Computed values

ordered In0.5Al0.5N (space group Cm, No. 8), point defect Si_Al (site 2 of 3), 16.7% Si by PBE → computed largest eigenvalue gap in the neighborhood of the Fermi level 0.895 eV, computed energy separation between the highest filled and lowest empty states 0.000 eV [measured: In0.5Al0.5N (alloy, wurtzite, P63mc): optical gap 2.56 eV (film, sputtered on sapphire, degenerate n-type 10^20-10^21 cm-3, Burstein-Moss shifted)]
LiCuIn2Te4 (space group I-4, No. 82), point defect Li_Cu (q = 0), under +2% of biaxial strain in the (001) plane, 32-atom cell by HSE06 → computed largest eigenvalue gap in the neighborhood of the Fermi level 1.642 eV, computed energy separation between the highest filled and lowest empty states 1.642 eV
MgCdZnO3 (space group P3m1, No. 156), point defect V_Zn (q = 0), 24-atom cell by HSE06@PBE → computed largest eigenvalue gap in the neighborhood of the Fermi level 1.299 eV, computed energy separation between the highest filled and lowest empty states 0.159 eV, total magnetization of the cell 2 Bohr magnetons, maximum local spin moment 0.241 Bohr magnetons
tungstia (space group P-421m, No. 113) by LDA → computed largest eigenvalue gap in the neighborhood of the Fermi level 1.004 eV, computed energy separation between the highest filled and lowest empty states 1.004 eV [measured: WO3 (P21/c): band gap 2.75 eV]
In3AlGa2S3Se3, point defect Te_Se in a sheet, 1 in 9 by vdW-DF → computed largest eigenvalue gap in the neighborhood of the Fermi level 1.358 eV, computed energy separation between the highest filled and lowest empty states 1.358 eV
KFeSe2 (space group C2/c, No. 15) by HSEsol → computed largest eigenvalue gap in the neighborhood of the Fermi level 2.002 eV, computed energy separation between the highest filled and lowest empty states 2.002 eV, maximum local spin moment 3.610 Bohr magnetons [measured: ordered moment 3 μB (powder, for Fe, neutron diffraction)]
ordered W0.25Mo0.75Te2 (space group Pmm2, No. 25), point defect Mo_i (q = 0), 24-atom cell by LDA → computed largest eigenvalue gap in the neighborhood of the Fermi level 0.245 eV, computed energy separation between the highest filled and lowest empty states 0.000 eV
ordered LiInSe0.5S1.5 (space group C2, No. 5) by HSE06 → computed largest eigenvalue gap in the neighborhood of the Fermi level 3.062 eV, computed energy separation between the highest filled and lowest empty states 3.062 eV
defect chalcopyrite zinc gallium sulfide, point defect S_i (q = 0), 35-atom cell by HSE06@PBE → computed largest eigenvalue gap in the neighborhood of the Fermi level 2.873 eV, computed energy separation between the highest filled and lowest empty states 2.873 eV
AlGa3P4 (space group P-43m) by PBE → computed largest eigenvalue gap in the neighborhood of the Fermi level 1.632 eV, computed energy separation between the highest filled and lowest empty states 1.632 eV
cesium hexaiodozirconate (space group Fm-3m, No. 225), point defect Ta_Zr, 1 in 4 by PBEsol → computed largest eigenvalue gap in the neighborhood of the Fermi level 1.280 eV, computed energy separation between the highest filled and lowest empty states 0.000 eV
ordered W0.5Mo0.5STe (space group P3m1, No. 156), point defect Sb_Te (next to 3 Mo), 1 in 8 by LDA → computed largest eigenvalue gap in the neighborhood of the Fermi level 0.285 eV, computed energy separation between the highest filled and lowest empty states 0.000 eV
monoclinic caesium hydrogen sulphate by HSE06@PBE → computed largest eigenvalue gap in the neighborhood of the Fermi level 7.568 eV, computed energy separation between the highest filled and lowest empty states 7.568 eV
VCoSi (space group F-43m, No. 216) by B3LYP → computed largest eigenvalue gap in the neighborhood of the Fermi level 1.820 eV, computed energy separation between the highest filled and lowest empty states 1.820 eV
CuGaSSe (space group Cc, No. 9), point defect V_S (q = 0), under +0.75% of biaxial strain in the (001) plane ({001} on the underlying tetragonal axes), 32-atom cell by r2SCAN → computed largest eigenvalue gap in the neighborhood of the Fermi level 0.886 eV, computed energy separation between the highest filled and lowest empty states 0.886 eV [measured: undoped CuGaSSe (I-42d): optical gap 1.92 eV (temperature not clearly stated, probably 77 K, absorption)]
ordered Ge0.8Si0.2 (space group Cm, No. 8), point defect Ga_Ge (site 1 of 8), 1 in 24 by LDA → computed largest eigenvalue gap in the neighborhood of the Fermi level 0.347 eV, computed energy separation between the highest filled and lowest empty states 0.000 eV [measured: undoped Ge0.8Si0.2 (alloy, Fd-3m): band gap 0.86 eV (single crystal)]
Ge2SiN4 (space group R3m, No. 160), point defect Ga_Ge (4-fold site), 1 in 8 by PBEsol → computed largest eigenvalue gap in the neighborhood of the Fermi level 2.040 eV, computed energy separation between the highest filled and lowest empty states 0.000 eV
Bi4Sb2Te9 (space group P-1, No. 2), point defect Sc_Sb, 1 in 4 by HSEsol → computed largest eigenvalue gap in the neighborhood of the Fermi level 0.985 eV, computed energy separation between the highest filled and lowest empty states 0.985 eV
KF (space group Fm-3m) by HSE06@PBE → computed largest eigenvalue gap in the neighborhood of the Fermi level 8.399 eV, computed energy separation between the highest filled and lowest empty states 8.399 eV [measured: band gap 11.0 eV]
In2GaP3 (space group P3m1) by PBE → computed largest eigenvalue gap in the neighborhood of the Fermi level 0.605 eV, computed energy separation between the highest filled and lowest empty states 0.605 eV
ecandrewsite (zinc metatitanate), point defect O_i (q = 0), 40-atom cell by AM05 → computed largest eigenvalue gap in the neighborhood of the Fermi level 2.819 eV, computed energy separation between the highest filled and lowest empty states 2.819 eV [measured: undoped ZnTiO3 (R-3): band gap 3.1 eV]
α-calcium dihydride by HSE06@PBE → computed largest eigenvalue gap in the neighborhood of the Fermi level 4.200 eV, computed energy separation between the highest filled and lowest empty states 4.200 eV
Si4N4SeO (space group Cm, No. 8) by LDA → computed largest eigenvalue gap in the neighborhood of the Fermi level 4.065 eV, computed energy separation between the highest filled and lowest empty states 4.065 eV
NaSrAs (space group P-62m, No. 189) by mBJ → computed largest eigenvalue gap in the neighborhood of the Fermi level 1.882 eV, computed energy separation between the highest filled and lowest empty states 1.882 eV
GeSi9 (space group Cm), B substituting for Si (site 6 of 9), 5.56% B by r2SCAN → computed largest eigenvalue gap in the neighborhood of the Fermi level 0.584 eV, computed energy separation between the highest filled and lowest empty states 0.000 eV
NASICON-type CaTi4P6O24 by HSE06 → computed largest eigenvalue gap in the neighborhood of the Fermi level 4.566 eV, computed energy separation between the highest filled and lowest empty states 4.566 eV
barium metatitanate (space group Pm, No. 6), point defect H_i (q = 0), 30-atom cell by mBJ (remark: doubtful: the cells may differ in a second way, such as a distortion that only some of them made, so their differences needn't come from the stated change) → computed largest eigenvalue gap in the neighborhood of the Fermi level 2.857 eV [measured: undoped BaTiO3 (P4mm): band gap 3.2 eV]
ordered Ga0.4Al0.6As0.6Sb0.4 (space group P1, No. 1), point defect Al_Ga (q = 0) (next to 3 As and 1 Sb), 30-atom cell by PBE → computed largest eigenvalue gap in the neighborhood of the Fermi level 0.402 eV, computed energy separation between the highest filled and lowest empty states 0.402 eV
indium(II) sulfide, freestanding sheet by HSE06+D3(BJ) → computed largest eigenvalue gap in the neighborhood of the Fermi level 2.878 eV, computed energy separation between the highest filled and lowest empty states 2.878 eV
4H-carborundum, point defect B_Si (site 1 of 2), 1 in 16 by PBE+D3 → computed largest eigenvalue gap in the neighborhood of the Fermi level 2.154 eV, computed energy separation between the highest filled and lowest empty states 0.000 eV [measured: undoped SiC (4H polytype, P63mc): band gap 3.26 eV]
InGa3P2As2 (space group Pmm2), under +1% of biaxial strain in the (001) plane ({001} on the underlying tetragonal axes) by PBEsol → computed largest eigenvalue gap in the neighborhood of the Fermi level 0.542 eV, computed energy separation between the highest filled and lowest empty states 0.542 eV
wurtzite MgO (space group P63mc), neutral Mg vacancy, 36-atom cell by PBEsol → computed largest eigenvalue gap in the neighborhood of the Fermi level 3.300 eV, computed energy separation between the highest filled and lowest empty states 0.000 eV [measured: undoped MgO (rock-salt, Fm-3m): band gap 7.8 eV (approximate)]